{"formula": "Nb₈Re", "sg": "#139", "xc": "GGA-PBEsol", "bulk elastic modulus [GPa]": 201}
{"formula": "BeHg₃S₄", "sg": "#215", "case": "at 2 gigapascals", "xc": "HSE06 hybrid DFT", "average volume per atom [Å³/atom]": 21.9}
{"formula": "NiAs-type AlAs", "sg": "P63/mmc", "xc": "LDA (VWN)", "computed energy band gap [eV]": 0.00, "observed": "AlAs (cubic, F-43m): band gap 2.16 eV (indirect)"}
{"formula": "HfTaMn₂", "sg": "#225", "xc": "PBEsol+DMFT", "maximum PM-phase persistent d-shell moment [μ_B]": 0.278, "maximum short-time (τ = 0) d-shell moment [μ_B]": 1.836, "m*/m_band": 1.330}
{"formula": "RhIn2", "sg": "Pnma", "xc": "BEEF-vdW", "average volume per atom [Å³/atom]": 20.7}
{"formula": "Na₄GaCl₅", "sg": "#12", "case": "under biaxial strain of +1% in the (001) plane", "xc": "r2SCAN meta-GGA", "direction-averaged hole mass mh (harmonic mean) [m_0]": 2.320, "ΔE vs. the undeformed cell [meV/atom]": 0.495, "average of the two in-plane principal stresses (tension taken as positive) [GPa]": 0.478}
{"formula": "NpRu₂Si₂", "sg": "#139", "xc": "r2SCAN meta-GGA", "D(E) averaged from about 0.2 eV below to about 0.2 eV above EF [states/eV per atom]": 0.474, "degree of spin polarisation around EF [%]": 15.11, "maximum spin magnetic moment on a single atom [μ_B]": 3.638, "observed": "ordered moment 1.5 μB (for Np)"}
{"formula": "V2Te", "sg": "C2/m", "xc": "PET-OMat-S (machine-learned potential)", "remark": "without LO-TO splitting", "highest-frequency Γ mode without LO–TO splitting [cm^-1]": 303}
{"formula": "NaCl-type indium(III) arsenide", "case": "at 1 gigapascals", "xc": "HSE06 hybrid DFT", "D(E) averaged from about 0.2 eV below to about 0.2 eV above EF [states/eV per atom]": 0.453, "⟨vF⟩ [10⁵ m/s]": 9.706}
{"formula": "Pt₄CoCu₅", "sg": "#12", "xc": "EAM (force field)", "average volume per atom [Å³/atom]": 12.4}
{"formula": "Fr₄ZnP₂", "sg": "#166", "xc": "HSE06 hybrid DFT", "average volume per atom [Å³/atom]": 45.7}
{"formula": "WC", "sg": "P4/nmm", "xc": "GGA-PBEsol", "ΔHf [eV per atom]": 0.19, "observed": "WC (hexagonal, P-6m2): formation enthalpy -38.1 kJ/mol (298 K, error above 10%)"}
{"formula": "ordered MnS₀.₅Se₀.₅", "sg": "#141", "xc": "GGA-PBEsol", "remark": "not the ground state", "D(E) averaged from about 0.2 eV below to about 0.2 eV above EF [states/eV per atom]": 0.568, "degree of spin polarisation around EF [%]": -18.02, "maximum spin magnetic moment on a single atom [μ_B]": 3.913}
{"formula": "In3Ga4AlAs8", "sg": "Pm", "case": "+2% biaxial strain in the (010) plane", "xc": "GGA-PBEsol", "average volume per atom [Å³/atom]": 25.4}
{"formula": "Sc₅SiTe₄", "sg": "#87", "case": "under biaxial strain of +4.5% in the (001) plane", "xc": "r2SCAN meta-GGA", "out-of-plane strain ε⊥ for the (001) orientation [%]": -1.569}
{"formula": "PtPdSi2", "sg": "P21/m", "xc": "optB88-vdW", "ΔHf [eV per atom]": -0.48}